DFT results

crystal & space group & case & functional & remark & result & lab value \\
\hline
SrMg$_{2}$Ir & Cmcm & - & r2SCAN & - & heat of formation -0.32 eV/atom & - \\
Cs$_{11}$Sb$_{3}$O$_{13}$ & Pm & - & HSE06 & - & calculated min. direct gap 1.96 eV & - \\
GeSb$_{3}$Te$_{6}$ & R$\bar{3}$m & - & r2SCAN+rVV10 & - & exfoliation energy (E$_{exf}$) 22.6 meV/Å²; E$_{exf}$ (no vdW term) 7.2 meV/Å² & - \\
Sc$_{3}$Mg$_{12}$Si & P2$_{1}$/m & - & r2SCAN & - & heat of formation -0.09 eV/atom & - \\
Ti36N43H & R3 & no spin & r2SCAN & - & ρ 4.82 g/cm^3; crystal binding energy relative to isolated atoms 6.47 eV/atom; density of states at the Fermi level 0.282 per eV per atom & - \\
Ta8AsS & Pmma & no spin & r2SCAN & - & heat of formation -0.34 eV/atom & - \\
ScSbO$_{4}$ & P2/c & - & r2SCAN+rVV10, averaged at 300 K & - & average hole effective mass 2.95 m₀ & - \\
Au$_{2}$GeSe$_{3}$ & Cc & - & a learned potential, on a structure that the potential relaxed and DFT didn't & - & volume after relaxation with a machine-learning interatomic potential instead of DFT 23.47 Å³ per atom; formation energy from a machine-learning potential on its own relaxed structure without DFT relaxation -0.065 eV/atom; energy relative to competing phases from a machine-learning potential, on a geometry optimized with the potential but not with DFT 104 meV per atom & - \\
Li$_{2}$AgSb & F$\bar{4}$3m & (1 1 1) facet & r2SCAN+rVV10 & - & surface energy per unit area 0.64 J m-2 & - \\
Ir$_{2}$Al & P2/m & - & r2SCAN & - & V/N 13.9 Å³ per atom & - \\
ZnAlON & R32 & - & r2SCAN & - & V/N 13.3 Å³ per atom & - \\
SrB2O4 & Pbcn & - & PBEsol & - & net magnetic moment μ 0.00 μB per atom & - \\
Nb6ZnC3Sb2 & Cmcm & - & r2SCAN & - & V/N 15.4 Å³ per atom & - \\
SrLu$_{2}$O$_{4}$ & Pnma & - & r2SCAN & - & ρ 8.56 g/cm^3; energy relative to competing phases -26 meV per atom; crystal binding energy relative to isolated atoms 6.75 eV/atom & - \\
ZnCr(BO$_{3}$)$_{2}$ & R$\bar{3}$ & - & HSE06 & - & calculated band gap 1.82 eV & - \\
MgZnGa$_{2}$Al$_{2}$Te$_{2}$Se$_{6}$ & P1 & - & r2SCAN+rVV10 & - & G 23 GPa; Young's modulus 58 GPa & - \\
BaCoN & Pnma & neutral vacant nitrogen site & r2SCAN & - & net magnetic moment of the vacancy supercell relative to the pristine supercell 0.13 μ_B & - \\
SiS$_{2}$ & P2$_{1}$/c & - & r2SCAN+D4 & - & calculated band gap 3.82 eV & - \\
ThPd$_{7}$Ca$_{8}$F$_{48}$ & R-3, no. 148 & - & r2SCAN & - & net magnetic moment μ 0.00 μB per atom & - \\
rock salt ErSb & - & (1 0 0) facet & r2SCAN & - & surface energy per unit area 0.62 J m-2 & - \\
Na2Sr3LaCuZn4Si5 & P63mc & - & r2SCAN+rVV10 & - & heat of formation -0.44 eV/atom & - \\
Hf7Ni8Sn4Sb4 & I-4m2 & - & r2SCAN+rVV10 & - & G 79 GPa; Young's modulus 197 GPa & - \\
BaAl2Ge2 & Pnma & (001) surface & r2SCAN & on (001), nearest to Al and Ge & r2SCAN E$_{act}$ for surface dissociation of NH$_{3}$ (gas-phase initial state) 0.16 eV; r2SCAN NH$_{3}$* dissociation barrier 0.84 eV; NH$_{3}$ dissociation TS energy (r2SCAN) 0.16 eV; final-state energy for NH$_{3}$ dissociation onto adjacent sites (r2SCAN) -1.14 eV & - \\
Sr$_{9}$In$_{2}$As$_{6}$Te$_{3}$ & C2/m & - & r2SCAN+rVV10 & - & ρ 4.76 g/cm^3; energy relative to competing phases 40 meV per atom; crystal binding energy relative to isolated atoms 3.85 eV/atom & - \\
Cs$_{2}$PtGe$_{2}$ & P$\bar{1}$ & - & r2SCAN+rVV10 & - & ρ 6.31 g/cm^3; energy relative to competing phases 108 meV per atom; crystal binding energy relative to isolated atoms 3.44 eV/atom; density of states at the Fermi level 0.56 per eV per atom & - \\
RhBO$_{3}$ & Pnma & - & r2SCAN & - & calculated band gap 0.97 eV & - \\
MgPd$_{3}$TlSb & P3m1 & (11$\bar{2}$0) facet & r2SCAN & on (11−20), nearest to Mg and Pd & r2SCAN E$_{act}$ for surface dissociation of H$_{2}$O (gas-phase initial state) 0.05 eV; r2SCAN H$_{2}$O* dissociation barrier 0.90 eV; H$_{2}$O dissociation TS energy (r2SCAN) 0.05 eV; final-state energy for H$_{2}$O dissociation onto adjacent sites (r2SCAN) -0.86 eV & - \\
CsCu$_{3}$Co$_{4}$Ge$_{2}$O$_{12}$ & C2/m & - & r2SCAN+U & - & compression modulus 95 GPa & - \\
BiV$_{4}$O$_{8}$(AsO$_{4}$)$_{3}$ & P$\bar{4}$ & - & r2SCAN+rVV10 & - & ρ 4.84 g/cm^3; energy relative to competing phases 114 meV per atom; crystal binding energy relative to isolated atoms 4.95 eV/atom & - \\
YbAl3 & P63/mmc & - & r2SCAN & - & compression modulus 73 GPa & YbAl3 (Pm-3m): bulk modulus 91.3 GPa (polycrystal, 295 K, resonant ultrasound spectroscopy) \\
CaCdO$_{2}$ & Fd$\bar{3}$m & - & r2SCAN+rVV10 & - & net magnetic moment μ 0.00 μB per atom & - \\
Ra2AuI3 & P21/m & (201) surface & r2SCAN+rVV10 & - & surface energy per unit area 0.35 J m-2 & - \\